DFT results

1. MnSc₂In₂Al₃O₁₂ in P-6m2, compare: mixture: BEEF-vdW formation energy in BEEF-vdW -2.620 eV per atom, spread of the formation energy over BEEF-vdW's ensemble 0.313 eV per atom, spread of the energy above the mixture of its competing phases 13 meV per atom, share of the ensemble in which it lies below the mixture of its competing phases 1 %
2. Ca2CuInGeAs in P21/m: DFT-r2SCAN volume 22 Å³/atom
3. half-Heusler TiIrAs in F-43m: DFT-r2SCAN bulk modulus 185 GPa
4. Pd₅As₃ in I-43m: r²SCAN+rVV10 formation energy -0.3 eV/atom
5. SrZn₂MoN₄ in Pmn2₁: DFT-r2SCAN density 5.52 g/cm³, energy above competing phases 9 meV/atom, cohesive energy 4.30 eV/atom
6. LaGa₃O₆ in Pbcn: DFT-r2SCAN theoretical least direct gap 3.46 eV
7. LiBi₂VO₆ in Cc: r²SCAN+rVV10 formation energy -2.0 eV/atom
8. ZrFeP in Pnma: DFT-r2SCAN formation energy -1.0 eV/atom
9. FeNi₂Pt₂ in Cmmm, (110) surface plane: DFT-r2SCAN surface energy 2.3 J/m2
10. CuMnOSe in P21/m: r²SCAN+rVV10 (remark: the magnetic order is undecided) largest atomic moment 3.85 μB, magnetisation 0.39 T, size of the spin polarisation at Fermi level 40 %, lead of parallel spins over the best other order -9 meV per magnetic atom
11. KUVO₆ in P2₁/c: r²SCAN+rVV10 bulk modulus 43 GPa
12. Ti₃Nb₂Mn₆Sn in P-3m1: DFT-r2SCAN shear modulus 84 GPa, Young's modulus 199 GPa
13. MnTiIrO₆ in P2₁/c: r²SCAN+U formation energy -2.0 eV/atom
14. ScRu₂Si₂ in I4/mmm: DFT-r2SCAN excess of the states just below the Fermi level over those just above 17 %, density of states on the side that has fewer 0.40 per eV per atom
15. Ti7Ge in P222: DFT-r2SCAN formation energy -0.2 eV/atom
16. manganosite (MnO): r²SCAN+U largest atomic moment 4.25 μB, magnetisation 0.00 T, lead of parallel spins over the best other order -71 meV per magnetic atom; vs measured: ordered moment = 4.55 μB (rhombohedrally distorted rocksalt, antiferromagnetic, for Mn, 7.7 K, neutron powder diffraction)